Calculated properties

| Crystal | Space group | System | Theory | Remark | Result | experimental value |
|---|---|---|---|---|---|---|
| C16H11ClO | P1 | +1% biaxial strain in the (001) plane, other dimensions held | r2SCAN+D3(BJ)-ATM | doubtful | effective mass of electrons 6.11 m₀ | - |
| monoclinic Mn2GeCl6 | C2/m, #12 | fixed Mn2GeBr6 cell | r2SCAN+rVV10 | doubtful | effective mass of electrons 1.30 m₀ | - |
| orthorhombic PbSr3H2 | Cmcm, #63 | - | WC | - | enthalpy of formation -0.60 eV per atom | - |
| FePt2 | I41/amd | spins alternating (110) planes | HSE06 | - | volume 14.7 Å3/atom | - |
| cubic AlAu2Zr | Fm-3m, #225 | - | EAM (force field) | - | GH 15.50 GPa; VRH Young's modulus 44.43 GPa; C11 114.3 GPa; C12 110.2 GPa; C44 42.32 GPa; Poisson's ratio (Voigt–Reuss–Hill average) 0.434 | - |
| trigonal Hg3MgSe3Te | P3m1, #156 | (11-20)-plane biaxial strain: -3% | r²SCAN | - | unit cell dimension a 4.353 Å; unit-cell edge length c 13.94 Å; density ρ 6.971 g/cc; mean distance to the closest neighbouring atom 2.638 Å; minimum distance from Te to its nearest neighbors 2.761 Å; first-shell Te bond distance (max.) 2.814 Å | - |
| tetragonal AgNi5Se | P4/mmm, #123 | - | HISS | - | volume 12.5 Å3/atom | - |
| Cd2MgWO6 | P21/c | - | WC | - | mh* (harmonic average over directions) 3.597 m₀ | - |
| triclinic C6H12AgN2O8 | P-1, #2 | (001)-plane biaxial strain: +2.4% | r2SCAN+D3(BJ) | - | unit cell dimension a 4.775 Å; lattice constant b 6.582 Å; unit-cell edge length c 8.861 Å; density ρ 2.160 g/cc; mean distance to the closest neighbouring atom 1.155 Å; minimum distance from N to its nearest neighbors 1.287 Å | - |
| trigonal Sn3In3Pd4 | P3m1, #156 | - | PBEsol | - | volume 20.8 Å3/atom | - |
| tetragonal Co2B | I4/mcm, #140 | under 7.5 GPa pressure | PBEsol | - | N(E) within ~0.2 eV of EF 1.040 states/eV per atom; DOS spin polarization near EF -48.04 %; maximum site-projected spin moment 0.886 μ_B | Co2B (tetragonal CuAl2-type, I4/mcm) at ambient pressure: ordered moment 0.8 μB (for Co) |
| triclinic C12H14Cl2N2O8 | P-1, #2 | - | HSE06+D3 | - | unit cell dimension a 6.073 Å; lattice constant b 6.680 Å; unit-cell edge length c 9.755 Å; density ρ 1.669 g/cc; mean distance to the closest neighbouring atom 1.188 Å; minimum distance from H to its nearest neighbors 1.080 Å | a = 6.069, b = 6.726, c = 9.8 Å (single crystal, 120 K, single-crystal X-ray diffraction, on the paper's own axes) |